{"compound": "TaMo2", "space_group": "P63/mmc, #194", "method": "HSE06", "E_f [eV/atom]": 0.05}
{"compound": "Co7Rh", "space_group": "I4/mmm, #139", "method": "PBEsol+DMFT", "largest paramagnetic-state d-shell local moment at long times [μB]": 1.296, "max. d-shell μ_inst [μB]": 1.776, "QP mass enhancement": 4.114}
{"compound": "CuNbO3", "space_group": "P21/c, #14", "system": "-0.8% biaxial strain in the (100) plane", "method": "HSE06", "threshold energy for strong absorption (10 per micrometer) [eV]": 2.337, "spectral reflectance at 589 nm [%]": 28.50, "index of refraction at 589 nm": 3.289, "imaginary part of the refractive index at 589 nm": 0.062, "index of refraction at 193 nm": 2.590, "imaginary part of the refractive index at 193 nm": 1.121}
{"compound": "In3GaAl2As5P", "space_group": "Cm, #8", "method": "GGA-PBEsol", "threshold energy for strong absorption (10 per micrometer) [eV]": 1.841, "spectral reflectance at 589 nm [%]": 42.08, "index of refraction at 589 nm": 4.421, "imaginary part of the refractive index at 589 nm": 1.069, "index of refraction at 193 nm": 1.031, "imaginary part of the refractive index at 193 nm": 2.455}
{"compound": "YP", "space_group": "Cmcm, #63", "expt.": "YP (Fm-3m): volume 22.57 Å³/atom (diffraction)", "method": "HSE06", "cell volume per atom [Å3/atom]": 22.2}
{"compound": "GeSi8C", "space_group": "R3m, #160", "system": "-1.5% uniaxial strain along [11-20]", "method": "r²SCAN", "cell volume per atom [Å3/atom]": 18.2}
{"compound": "Zr3Se5Te", "space_group": "R3, #146", "system": "-3% biaxial strain in the (0001) plane", "method": "GGA-PBEsol", "DOS within ~0.2 eV of EF [states/eV per atom]": 0.156}
{"compound": "CaLaBiZrO6", "space_group": "R3, #146", "method": "SevenNet-0 (machine-learned potential)", "E_f [eV/atom]": -2.82}
{"compound": "ordered MnSe0.5Te0.5", "space_group": "Cm, #8", "method": "PET-OMat-S (machine-learned potential)", "Voigt–Reuss–Hill shear modulus [GPa]": 12.02, "modulus of elasticity (Hill average) [GPa]": 32.37, "ν_VRH": 0.346, "longitudinal sound velocity vl (polycrystalline) [km/s]": 3.358, "transverse elastic wave velocity in the polycrystal [km/s]": 1.628, "Debye temperature derived from elastic moduli [K]": 177.4}
{"compound": "FePd2Au", "space_group": "P4/mmm", "system": "spins parallel", "method": "GGA-PBEsol", "DOS within ~0.4 eV of EF [states/eV per atom]": 0.716, "electron spin polarization in an energy window around EF [%]": -51.09, "largest local magnetic moment (spin contribution) [μB]": 2.988}
{"compound": "PbSnO3", "space_group": "R-3", "method": "PET-MAD-S 1.6 (machine-learned potential)", "remark": "doubtful: it relaxed to a cell whose proportions differ from the given one's by over 8%", "elastic constant C44 [GPa]": 13.90, "ν_VRH": 0.255, "longitudinal sound velocity vl (polycrystalline) [km/s]": 3.158, "transverse elastic wave velocity in the polycrystal [km/s]": 1.811, "Debye temperature derived from elastic moduli [K]": 230.9}
{"compound": "Sr2Cu3O5", "space_group": "Cmmm, #65", "system": "-2% biaxial strain in the (010) plane", "expt.": "Sr2Cu3O5 (Cmmm): a = 3.929 Å (290 K, powder X-ray diffraction, on the paper's own axes)", "method": "r²SCAN", "lattice parameter along the a axis [angstrom]": 3.837, "b-axis lattice constant [angstrom]": 19.65, "unit cell dimension c [angstrom]": 3.404, "density ρ [g/cm³]": 5.769, "avg. NN distance rNN [angstrom]": 2.036, "shortest Sr–X distance (X in the first shell) [angstrom]": 2.565}